Simulation summary

rev-vdW-DF2 run on Mg2RhSi (P63/mmc, hexagonal) (remark: doubtful: it includes the strain energy of another functional's geometry) finished: formation energy = -0.36 eV/atom
r²SCAN+SOC run on Mg2TiPd9 (P4/mmm), Sc substituting for Ti, 1 in 4 (remark: doubtful: it includes the strain energy of another functional's geometry) finished: substitution energy = -0.63 eV
PBEsol run on MgCd3Zn2S6 (P31m) finished: hole mass (harmonic mean over directions) = 0.446 m_e, shear modulus (Hill average) = 21.09 GPa, Young's modulus (Hill average) = 57.06 GPa, elastic constant C11 = 91.78 GPa, elastic constant C12 = 52.11 GPa
LDA run on aluminum sulfide (Al2S3) (C2/m, monoclinic), (100)-oriented surface, 7.4 Å thick layer finished: ionization energy = 6.19 eV
PBEsol run on Ag2Cu3 (P4/mmm) finished: bulk modulus = 142 GPa
rSCAN run on Rb2GeClI3 (Immm) (remark: doubtful: it includes the strain energy of another functional's geometry) finished: formation energy = -1.34 eV/atom
PBEsol run on SrRh2SiGe (I4mm, tetragonal) finished: density of states within about 0.4 eV of the Fermi level = 0.353 states/eV per atom
N12 run on K2RuF2Cl4 (C2/m), neutral H interstitial, 36-atom cell, from the pure elements (remark: doubtful: it includes the strain energy of another functional's geometry) finished: formation energy = 2.48 eV
LAK run on MgVO3 (Cmcm, orthorhombic) (remark: doubtful: it includes the strain energy of another functional's geometry) finished: formation energy = -2.92 eV/atom
r2SCAN run on Sc6HfZrO2 (Cm, monoclinic) finished: mean distance from Zr to its nearest neighbour = 2.282 Å, mean distance from Hf to its nearest neighbour = 3.117 Å
HSE06+D3 run on tellurium trioxide (TeO3) (C2/m, monoclinic) finished: volume = 13.9 Å³/atom; vs measured: TeO3 (R-3c): volume = 11.35 Å³/atom (diffraction)
GAM run on Li2AgAsS4 (I-42m, tetragonal), (100)-oriented surface, 8.3 Å thick layer (remark: doubtful: it includes the strain energy of another functional's geometry) finished: surface energy = 0.47 J/m2
r²SCAN+D3(BJ) run on ScSb3S6 (P21/m, monoclinic), P on the S site (site 4 of 6), substituted fraction x = 1/24 finished: lattice constant a = 10.90 Å, lattice constant b = 3.718 Å, lattice constant c = 11.47 Å, mean distance from the doped site to its nearest neighbour = 2.500 Å, change in volume per atom = -1.020 %
PBEsol run on HfCoPtIn (R3m, rhombohedral), Ge on the In site, substituted fraction x = 1/8 finished: substitution energy = 0.17 eV
LDA run on Pt2SSe3 (Pm) finished: computed band gap = 0.00 eV
r2SCAN run on La3PdAl3Si2 (P31m, trigonal), neutral Si on the Al site, 27 atoms per supercell, pure elements as reference finished: formation energy = 0.19 eV
PBEsol run on KZn2BO3Br2 (R32, rhombohedral), As on the O site, substituted fraction x = 1/12 finished: substitution energy = 5.81 eV
HSE06 run on Sr2SnO4 (Cmce), (110) surface, 7.8 Å film finished: computed band gap = 3.94 eV; vs measured: bulk Sr2SnO4 (Cmce): optical gap = 4.6 eV (roughly, at an unstated temperature, by optical absorption)
LDA run on In15Ga9Te12As2Se10 (Cm, monoclinic), dopants on mutually distant sites finished: largest spin moment on one atom = 0.000 μB
PET-OMat-S (machine-learned potential) run on ordered ZnS0.25Te0.75 (P-43m, cubic) finished: formation energy = -0.52 eV/atom
r2SCAN run on Ga2AsBi (I-42d, tetragonal) finished: volume = 27.0 Å³/atom
HSE06 run on In2GaAlP4 (Pc), neutral Al interstitial, 32-atom cell finished: computed widest gap near the Fermi level = 1.050 eV, computed gap between filled and empty levels = 0.000 eV; vs measured: undoped Al0.25Ga0.25In0.5P (alloy, F-43m): band gap = 2.25 eV (disordered alloy, at direct-indirect crossover composition)
HSE06 run on ZnAlSbTe (R3m) finished: computed band gap = 1.99 eV
PET-OMat-S (machine-learned potential) run on Ta3MoSi2 (Fmm2, orthorhombic) finished: lowest optical phonon at the zone centre (negative if imaginary) = 110.1 cm⁻¹